Simulation summary

formula, symmetry, system, functional, remark, volume per atom [Å³/atom], observed
AgCuO, Cmme, -, PBE+U, doubtful: it relaxed to a cell whose proportions differ from the given one's by over 8%, 16, -
B2 TiRu, -, -, LAK, -, 15, volume 14.42 Å³/atom (diffraction)
tetragonal perovskite strontium zirconate, -, -, DFT-r2SCAN, -, 14, SrZrO3 (Pnma): volume 13.79 Å³/atom (diffraction)
Hf2ZrNbS8, P-42m, at 5 GPa, DFT (LDA), -, 18, -
CdZnS2, P63mc, +2% biaxial strain in the (10-10) plane, WC, -, 22, -
Ag2InSn, Cmmm, +2% biaxial strain in the (010) plane, DFT-PBE, -, 22, -
C14 Laves phase TiFe2, P63/mmc, +3.6% uniaxial strain along [0001], SevenNet-l3i5 (machine-learned potential), -, 13, unstrained TiFe2 (P63/mmc): volume 12.89 Å³/atom (diffraction)
NbWSSe3, P3m1, -3% biaxial strain in the (0001) plane, GFN1-xTB (tight binding), -, 17, -
FeSb (iron monoantimonide), Cmcm, -0.8% biaxial strain in the (001) plane, SevenNet-l3i5 (machine-learned potential), -, 17, -
CsCl-type ruthenium monosilicide, -, -, PW91, -, 13, -
chalcopyrite zinc germanium arsenide, I-42d, -, PBE+D3(BJ), -, 23, volume 22.40 Å³/atom (diffraction)
3C-SiC, F-43m, at 7.5 GPa, GFN1-xTB (tight binding), -, 11, SiC (F-43m) at ambient pressure: volume 10.35 Å³/atom (diffraction)
MnBr2, C2/m, at 1 GPa, rev-vdW-DF2, -, 25, -
K3PtO2, P4_2/mnm, -, MACE-MPA-0 (machine-learned potential), -, 23, -
ordered Hg0.4Mg0.6S0.8Se0.2, R3m, -, PET-MAD-S 1.6 (machine-learned potential), -, 25, -
ordered Hf0.25Ti0.75N, C2/m, -, SevenNet-0 (machine-learned potential), -, 10, -
rock-salt cesium bromide, Fm-3m, at 3 GPa, DFT (LDA), -, 39, -
Ga5AlP2As4, R3, -, GFN1-xTB (tight binding), -, 23, -
alpha-gallium nitride, -, -, DFT (LDA), -, 11, volume 11.52 Å³/atom (diffraction)
W2IrCo5, Amm2, -, DFT (LDA), doubtful, 12, -
SrSnO3, Imma, +1.6% uniaxial strain along [100], DFT-PBE, -, 14, unstrained SrSnO3 (Pnma): volume 13.13 Å³/atom (diffraction)
W4S3Se5, P3m1, -, GFN1-xTB (tight binding), -, 18, -
α-silicon nitride, -, -, DFT-r2SCAN, -, 10, volume 10.49 Å³/atom (diffraction)
Zr3NbO8, R-3m, -, DFT-PBEsol, -, 11, -
CdPbS2, P4/mmm, at 4 GPa, PET-OMat-S (machine-learned potential), -, 23, -
HfNiAl, P-62m, -, PET-OMat-S (machine-learned potential), -, 16, -
YNbN2S, P-6m2, -, DFT-PBEsol, -, 15, -
SnSi5C3Ge3, P3m1, +1% uniaxial strain along [0001], GFN1-xTB (tight binding), -, 17, -
ordered FeGa1.5Al1.5, P2/m, +1.5% biaxial strain in the (001) plane, DFT-PBE, -, 16, -
TaVSe5, I4mm, at 2 GPa, DFT-PBE, -, 36, -
Sn4GeSi7, Cm, -, WC, -, 25, -
CdZn2S3, P3m1, +3% uniaxial strain along [11-20], CHGNet 0.3.0 (machine-learned potential), -, 22, -